InAl<sub>3</sub>As<sub>4</sub> (R3m), (0001) in-plane biaxial strain of -1.6% | GGA-PBE | hole mass (harmonic mean over directions): 0.196 m_e | energy relative to the unstrained cell: 5.677 meV/atom | mean in-plane stress, positive in tension: -2.315 GPa
Hf<sub>3</sub>InN<sub>4</sub> (Pm-3m) | r²SCAN | density of states within about 0.2 eV of the Fermi level: 0.258 states/eV per atom | shear modulus (Hill average): 122.8 GPa | Young's modulus (Hill average): 314.3 GPa | elastic constant C11: 472.4 GPa | elastic constant C12: 120.0 GPa | elastic constant C44: 96.12 GPa
Mn<sub>2</sub>SeTe (P-6m2) | SCAN | largest spin moment on one atom: 4.154 μB
Li<sub>2</sub>IrO<sub>3</sub> (C2/m), +3% uniaxial deformation along [001], cell otherwise fixed | HSE06@PBE | largest spin moment on one atom: 0.559 μB; vs experiment: Li2IrO3 (Fddd): ordered moment 0.47 μB (for Ir, for a moment that rotates on an ellipse, at 5.6 K, by neutron diffraction, on a powder)
Sc<sub>2</sub>BiRuO<sub>6</sub> (R3) | GGA-PBEsol | formation energy: -2.3 eV/atom
cubic perovskite BaNbO3 (Pm-3m) | LDA (remark: doubtful) | density of states within about 0.2 eV of the Fermi level: 0.243 states/eV per atom
L12-ordered Fe<sub>3</sub>Pt | WC (remark: doubtful: it includes the strain energy of another functional's geometry) | formation energy: 0.0 eV/atom
Mg<sub>2</sub>Cd<sub>2</sub>HgSe<sub>5</sub> (P3m1), (11-20) in-plane biaxial strain of +1.5% | BLYP+D3(BJ) | calculated band gap: 0.3 eV
SnCdO<sub>2</sub> (P4/nmm) | PBE+D3(BJ) | formation energy: -1.1 eV/atom
HfNbO4 (P-4m2) | BLYP | volume: 12 Å³/atom
GeSb<sub>2</sub>Se<sub>4</sub> (R3m) | rVV10 | energy relative to the I-4m2 structure: -93.40 meV/atom
Zr<sub>3</sub>HfO<sub>8</sub> (C2/c) | GGA-PBE (remark: doubtful: it includes the strain energy of another functional's geometry) | formation energy: -3.4 eV/atom